1. NaMgAs (space group P4/nmm): DFT (r2SCAN) volume 22.9 Å³/atom; vs experiment: volume 23.26 Å³/atom (diffraction)
2. NaRhH3 (space group Cmcm): DFT (r2SCAN) density 4.67 g/cm³, energy above competing phases 80 meV/atom, cohesive energy 2.96 eV/atom, states at Fermi level 0.14 per eV per atom